Calculated properties

[HSE06@PBE] MgTe (P6_422), (10-10) surface plane, t_film = 14.2 Å: calculated smallest direct gap = 2.505 eV; vs lab value: bulk MgTe (F-43m): band gap 3.67 eV (2 K)